Computed values

Compound, Symmetry, System, experimental value, Method, Remark, Result
GaAlNP, R3m, at 5 GPa, -, PBEsol+D3(BJ), without LO-TO splitting, highest zone-center phonon frequency 565 cm-1
LiAuTe, Cmcm, -, -, PET-OMat-S (machine-learned potential), doubtful, formation energy -0.46 eV/atom
Pt1 Sn1 Te4, -, 2D sheet, -, HSE06, -, ionization energy 5.24 eV
Co3Pt2Si10, I4/mmm, -, -, TPSS, -, density of states within about 0.4 eV of the Fermi level 0.231 states/eV per atom
B4 N3 P1, R-3m, "[1-100], [11-20] shear strain component = +3%", -, GFN1-xTB (tight binding), doubtful, hole mass (harmonic mean over directions) 1.526 m_e
stannite Cu2HgSiTe4, -, -, -, PBEsol, -, lowest optical phonon at the zone centre (negative if imaginary) 34.91 cm⁻¹
As1 Ge1 Pt1, F-43m, -, -, r²SCAN, -, lowest optical phonon at the zone centre (negative if imaginary) 155.6 cm⁻¹
antiperovskite Sm3InN, -, [001] axis strained uniaxially by +0.75%, -, PBE, -, net magnetic moment 3.44 μB/atom
O4 Si1 W1, Cmmm, keeping the SiGeO4 lattice, -, revTPSS, -, calculated band gap 0.00 eV
InSbTe4, Cmmm, -, -, PBE+D3(BJ), -, density of states within about 0.2 eV of the Fermi level 0.903 states/eV per atom
TaRuC2, P-6, -, -, revPBE, -, formation energy 0.36 eV/atom
As1 Nb1 O10 Ta2, Pm, external pressure of 20 GPa, -, PBE, -, volume 12.4 Å³/atom
Ba2 O6 Pb1 Ti1, Fm-3m, -, -, TASK, -, mean electron effective mass 0.36 m_e
Li3 Nb1 S4, P-43m, +1.5% (001) biaxial strain, -, optB88-vdW, doubtful, mean electron effective mass 1.93 m_e
hexagonal CePO4, -, -, -, PBEsol, -, largest spin moment on one atom 0.978 μB
hexagonal BN, -, [1-100] axis strained uniaxially by +1%, "unstrained BN (hexagonal (layered), P63/mmc): a = 2.504, c = 6.661 Å; unstrained BN (hexagonal, P63/mmc): density = 2.27 g/cm³ (theoretical density)", rev-vdW-DF2, -, lattice constant a 2.527 Å; lattice constant c 6.551 Å; density 2.288 g/cm³; mean distance to the nearest neighbour 1.452 Å; shortest distance from B to its first shell of neighbours 1.452 Å; longest distance from B to its first shell of neighbours 1.460 Å
Ba1 O6 Pb1 Sn2, Pmm2, -, -, PBEsol, -, density 8.062 g/cm³; mean distance to the nearest neighbour 2.181 Å; lattice constant a 4.121 Å; lattice constant b 8.220 Å; lattice constant c 4.122 Å; mean distance from the Sn site to its 6 nearest neighbours 2.063 Å
rock-salt BaTe, Fm-3m, [001] axis strained uniaxially by +2.4%, -, PBEsol, without LO-TO splitting, highest zone-center phonon frequency 99 cm-1
Mg1 S2 Zn1, P3m1, -, -, PBEsol, -, volume 20.9 Å³/atom
Al1 N1, F-43m, +1% (111) biaxial strain, -, GLLB-SC, -, hole mass (harmonic mean over directions) 0.720 m_e
Mg3 P2, P-3m1, -1% (0001) biaxial strain, -, PBEsol, -, "energy relative to the unstrained cell 1.882 meV/atom; mean in-plane stress, positive in tension -1.590 GPa"
Cr1 O4 W1, Cmmm, [001] axis strained uniaxially by +0.5%, -, MACE-MPA-0 (machine-learned potential), doubtful: it relaxed to a cell whose proportions differ from the given one's by over 8%, "energy relative to the unstrained cell 0.275 meV/atom; uniaxial stress, positive in tension 1.555 GPa"
Ga1 In1 O4 Zn1, R3m, [0001] axis strained uniaxially by -4.5%, unstrained Ga1 In1 O4 Zn1 (phase not stated): band gap = 3.4 eV, PBE0, -, calculated band gap 3.96 eV
alpha-LiAlO2, R-3m, -, "LiAlO2 (P41212): volume = 10.43 Å³/atom (345 K, diffraction)", PBE, -, volume 8.3 Å³/atom
HfZrO4, P-4m2, -3% biaxial strain in the (001) plane, -, PBEsol, -, "energy relative to the unstrained cell 39.15 meV/atom; mean in-plane stress, positive in tension -19.48 GPa"
Au5 Ga1, R32, +2% (11-20) biaxial strain, -, PBEsol, -, lattice constant a 5.031 Å; lattice constant c 14.30 Å; density 17.21 g/cm³; mean distance to the nearest neighbour 2.811 Å; shortest distance from Ga to its first shell of neighbours 2.794 Å; longest distance from Ga to its first shell of neighbours 2.981 Å
Al3 As4 Ga1, P3m1, -, -, PBEsol, -, formation energy -0.40 eV/atom
Mo1 Ta1 W6, R-3m, -, -, EAM (force field), -, shear modulus (Hill average) 139.7 GPa; Young's modulus (Hill average) 360.5 GPa; elastic constant C11 474.3 GPa; elastic constant C12 194.2 GPa; elastic constant C13 190.3 GPa; elastic constant C33 478.3 GPa
Al2B4N5Sb, P3m1, -, -, LDA, "doubtful: the k-mesh, or the interpolation on it, may be too coarse", density of states within about 0.4 eV of the Fermi level 0.132 states/eV per atom
Mg1 O2 Zn1, P-3m1, [11-20] axis strained uniaxially by +1.2%, -, r²SCAN+D3(BJ)-ATM, -, mean electron effective mass 0.34 m_e
Al1 As1 Ga2 P2, P3m1, -, -, PET-OMat-S (machine-learned potential), -, formation energy -0.45 eV/atom
Al1 Ga1 In2 Sb4, P3m1, -, -, PBE, -, formation energy -0.11 eV/atom